## quartz (SiO₂) (space group P3₂21), (0001)-oriented surface, 7.3 Å film
DFT (PBEsol) results
electron affinity χ: 5.10 eV
measured: SiO2 (phase not stated): electron affinity = 0.9 eV

## Ge₂S₃Se (space group P1)
r2SCAN meta-GGA results
maximum zone-centre phonon frequency ω_max of the modelled cell: 404.1 cm^-1

## indium gallium aluminum antimonide (In₂GaAlSb₄) (space group P3m1), (112̄0)-oriented surface, 8.9 Å film
DFT-LDA results
VBM depth below vacuum: 4.94 eV

## tantalum oxide (Ta₂O₅) (space group Cmmm), (010)-oriented surface, 13.1 Å film
PET-OMat-S (machine-learned potential) results
surface formation energy: 0.63 J/m^2

## lanthanum titanium silicide (LaTiSi₂) (space group Pmn2₁), (110)-oriented surface, 10.1 Å film
DFT (PBE) results
N(E) within ~0.2 eV of EF: 0.780 states/eV per atom

## MgPbHfTiO₆ (space group R3m)
MACE-MPA-0 (machine-learned potential) results
atomic volume: 13.4 Å^3/atom

## indium aluminum gallium oxide (In₂AlGaO₆) (space group Cm)
DFT (PBE) results
remark: doubtful
mh* (harmonic average over directions): 8.390 mₑ

## Mo₄S₃Te₅ (space group Pm)
rev-vdW-DF2 results
cell length a: 5.826 angstrom
length of lattice vector b: 3.390 angstrom
c-axis lattice parameter: 13.93 angstrom

## YGaN2 (space group P-4m2), Sc substituting for Y, 1 in 8
DFT (PBEsol) results
substitutional energy: -0.66 eV

## magnesium zinc sulfide (MgZn₄S₅), (112̄0)-cut slab, about 8 Å thick (on the ordered crystal's own axes), with Te for the outermost S
DFT (PBE) results
theoretical bandgap energy: 2.28 eV

## GeSn5N8 (space group F-43m), neutral Ge-on-Sn antisite (4-fold site), 28-atom cell
GLLB-SC results
theoretical widest band gap in the vicinity of the Fermi level: 1.106 eV
theoretical energy gap between occupied and unoccupied states: 1.106 eV

## IrCo2Pt (space group I-4m2), (100) surface, 3.7 Å film
DFT (PBEsol) results
surface formation energy: 2.67 J/m^2

## HgZnSSe(112̄0) (space group R3m), 6.1 Å film
HSE06@PBE results
theoretical minimum direct energy gap: 2.225 eV

## TiWTa₄Al₁₈ intermetallic (space group Cmmm)
EAM (force field) results
bulk modulus B: 45 GPa

## AuCuSn₂ intermetallic (space group Pnnm)
PET-OMat-S (machine-learned potential) results
remark: without LO-TO splitting
maximum zone-center phonon frequency (no LO-TO splitting): 204 cm^-1

## gallium arsenide (GaAs), neutral vacant gallium site (Va(Ga)), 54-atom cell
DFT (PBE) results
remark: doubtful
net spin magnetisation per cell: 0.240 μB
maximum site-projected spin moment: 0.019 μB

## VB2, (11-20) film, about 8 Å thick
DFT (PBE) results
vacuum work function: 5.18 eV

## tantalum molybdenum sulfide (TaMoS₄) (space group P3̄m1), neutral sulfur antisite on the molybdenum site (S(Mo)), 36-atom cell, from the pure elements
PET-MAD-S 1.6 (machine-learned potential) results
remark: doubtful: it includes the strain energy of another functional's geometry
E_form: 6.17 eV

## BiSbTe₃, substitutional chlorine on the tellurium site (Cl(Te)) (next to 2 Bi and 1 Sb) in a sheet, 1 in 12
PET-OMat-S (machine-learned potential) results
substitutional energy: -0.78 eV

## Si₆CN₇ (space group Pm), close pair
SevenNet-l3i5 (machine-learned potential) results
pairwise interaction energy ΔE_int (positive = repulsive): -0.282 eV

## SnGe₂SiO₈ (space group P1̄)
MACE-MPA-0+D3(BJ) (machine-learned potential) results
VRH shear modulus G: 133.3 GPa
VRH Young's modulus: 334.2 GPa
maximum zone-centre phonon frequency ω_max of the modelled cell: 820.5 cm^-1
mixing enthalpy with respect to C2/m Ge₃SiO₈ and C2/m Sn₃SiO₈: 30.96 meV atom⁻¹

## NiPS₃ (space group C2/m), two-dimensional crystal, 2 layers
r2SCAN+rVV10 results
remark: not the ground state
VBM depth below vacuum: 5.64 eV
measured: NiPS3 (C2/m): ionisation energy = 6.2 eV (UV photoelectron spectroscopy)

## silver arsenide (AgAs₂) (space group Pnnm)
DFT (PBEsol) results
N(E) within ~0.2 eV of EF: 0.256 states/eV per atom

## tantalum tungsten molybdenum phosphide (TaWMoP₃) (space group P3m1)
DFT (PBEsol) results
cell length a: 3.231 angstrom
c-axis lattice parameter: 9.687 angstrom

## W₃Mo intermetallic (space group R3̄m), (0001)-oriented surface, 4.6 Å film
r2SCAN meta-GGA results
vacuum work function: 3.98 eV

## ZnCdTe2 (space group P-4m2), B substituting for Zn, 1 in 8
DFT-LDA results
substitutional energy: 3.44 eV

## MoCo₃ intermetallic (space group Pm3̄m), (111)-oriented surface, 4.1 Å film
DFT (PBEsol) results
N(E) within ~0.2 eV of EF: 1.285 states/eV per atom
DOS spin polarization near EF: -48.63 %
maximum site-projected spin moment: 0.847 μB

## hcp Rh
rSCAN results
remark: doubtful
Fermi-surface average of vF: 3.976 10⁵ m/s

## strontium osmium hydride (Sr₂OsH₆) (space group Fm3̄m)
r2SCAN+SOC results
me*: 0.77 mₑ

## magnesium telluride (MgTe) (space group P6₃mc), (101̄0)-oriented surface, 12.0 Å film
vdW-DF-cx results
remark: doubtful: it includes the strain energy of another functional's geometry
surface formation energy: 0.54 J/m^2

## CoAl₅ intermetallic (space group P2/m), neutral vacant aluminum site (Va(Al)) (next to 8 Al and 4 Co), 36-atom cell, Al-rich
PET-OMat-S (machine-learned potential) results
E_form: 0.40 eV

## In₃GaTe₂Se₂ (space group P3m1), substitutional iodine on the tellurium site (I(Te)) (next to 3 Ga), 1 in 8
PET-OMat-S+D3(BJ) (machine-learned potential) results
substitutional energy: 0.01 eV